- CuLiO2 in Fd-3m, pH: 7: a Pourbaix diagram (r²SCAN, with tabulated energies of ions and oxides) ΔG_pbx (pH 7, 1.23 V) 0.21 eV atom⁻¹, atomic fraction lost to dissolution or gas evolution at pH 7 and 1.23 V (excluding O and H) 50 %, volume of oxygen-bearing solid decomposition products relative to the original volume at 1.23 V and pH 7 0.6
- MoEuO4Br in C2/m: DFT-PBEsol energy to promote an f electron to empty band states (Hubbard-I limit) 8.2 eV
- Hg2CsSe3 in C2: r²SCAN+rVV10 mass density 6.49 g/cm3, E_hull (compound itself excluded from the hull) 53 meV/atom, cohesive energy per atom 2.28 eV atom⁻¹
- Ni5Co12Y2 in R3m: DFT-PBEsol cell volume per atom 12.1 Å³ per atom
- PtRuSiS3 in P21: DFT (r2SCAN) computed band-gap energy 0.32 eV
- CoTiB3 in Imma: DFT (r2SCAN) enthalpy of formation -0.74 eV atom⁻¹
- BeLiP in P4/nmm: LAK total magnetic moment per atom 0.00 μB per atom
- FeFrF3 in C2/c: hybrid DFT (HSE06) computed band-gap energy 3.01 eV
- Sr(OH)Cl in P63mc: r²SCAN+rVV10 enthalpy of formation -2.36 eV atom⁻¹
- Ti5Ca2O12 in P-1: DFT (r2SCAN) computed min. direct gap 3.00 eV
- YAgGe in P-62m: DFT-PBE mass density 7.12 g/cm3, E_hull (compound itself excluded from the hull) -77 meV/atom, cohesive energy per atom 4.16 eV atom⁻¹, density of states at the Fermi energy 0.13 per eV per atom
- MnCuLiF6 in P42nm: DFT (r2SCAN) mass density 3.91 g/cm3, E_hull (compound itself excluded from the hull) 19 meV/atom, cohesive energy per atom 4.13 eV atom⁻¹
- Fr2NaMnO4 in P21/m: r²SCAN+U (remark: the magnetic order is undecided) maximum local magnetic moment 1.55 μB, magnetic polarization J 0.15 T, FM stabilisation energy against the most favourable competing order 0.0 meV per magnetic atom
- ordered Sb2Se0.5S2.5 in P1: r²SCAN+rVV10 total magnetic moment per atom 0.00 μB per atom
- GaVCo2 in Fm-3m: DFT-PBE mass density 8.28 g/cm3, E_hull (compound itself excluded from the hull) -81 meV/atom, cohesive energy per atom 4.82 eV atom⁻¹, density of states at the Fermi energy 0.41 per eV per atom
- Mo4In17S32 in R3m: DFT (r2SCAN) (remark: the magnetic order is undecided) maximum local magnetic moment 0.18 μB, magnetic polarization J 0.01 T
- Au20Te3S7 in P2: HSEsol cell volume per atom 25.2 Å³ per atom
- Ni2LiF6 in Cmmm: r²SCAN+U (remark: the magnetic order is undecided) maximum local magnetic moment 1.55 μB, magnetic polarization J 0.25 T, abs((N_↑ − N_↓)/(N_↑ + N_↓)) at E_F 100 %, FM stabilisation energy against the most favourable competing order -2 meV per magnetic atom
- BeMgH4 in C2221: r²SCANh total magnetic moment per atom 0.00 μB per atom
- NbY2B4N in P63/mmc: DFT (r2SCAN) enthalpy of formation -0.99 eV atom⁻¹
- CoRb4H6 in Im-3m: DFT (r2SCAN) cell volume per atom 24.1 Å³ per atom
- ZrCs2Se3 in Cmcm: r²SCAN+rVV10 mass density 4.47 g/cm3, E_hull (compound itself excluded from the hull) -86 meV/atom, cohesive energy per atom 4.25 eV atom⁻¹
- BiLu2CsSe6 in Cm: r²SCAN with spin-orbit coupling valley splitting Δ_v of the valence band edge at the r²SCAN level 12 meV
- Al2Mg2Te2Se3 in P-3m1: HSE06+D3 computed min. direct gap 2.98 eV, mass density 4.45 g/cm3, E_hull (compound itself excluded from the hull) 11 meV/atom
- K3NbO8 in I-42m: hybrid DFT (HSE06) computed min. direct gap 4.77 eV
- Co9W2U3B4 in P6/mmm: DFT (r2SCAN) cell volume per atom 12.1 Å³ per atom
- ordered Ta1.5Nb0.5B2S in P3m1: r²SCAN+rVV10 mass density 8.99 g/cm3, cohesive energy per atom 7.23 eV atom⁻¹, density of states at the Fermi energy 0.12 per eV per atom
- Rb3Na2Y5O10 in C2/m: hybrid DFT (HSE06) computed min. direct gap 5.24 eV
- LuNi4Al in Cmmm: DFT (r2SCAN) cell volume per atom 13.4 Å³ per atom
- CoFeTi2 in Fm-3m: DFT (r2SCAN) maximum local magnetic moment 1.46 μB, magnetic polarization J 0.21 T, abs((N_↑ − N_↓)/(N_↑ + N_↓)) at E_F 56 %
- CrMn3S4 in Pmn21: DFT (r2SCAN) mass density 3.39 g/cm3, E_hull (compound itself excluded from the hull) 99 meV/atom, cohesive energy per atom 4.09 eV atom⁻¹
- Cd5S4Cl2 in Cm: r²SCAN+rVV10 enthalpy of formation -0.90 eV atom⁻¹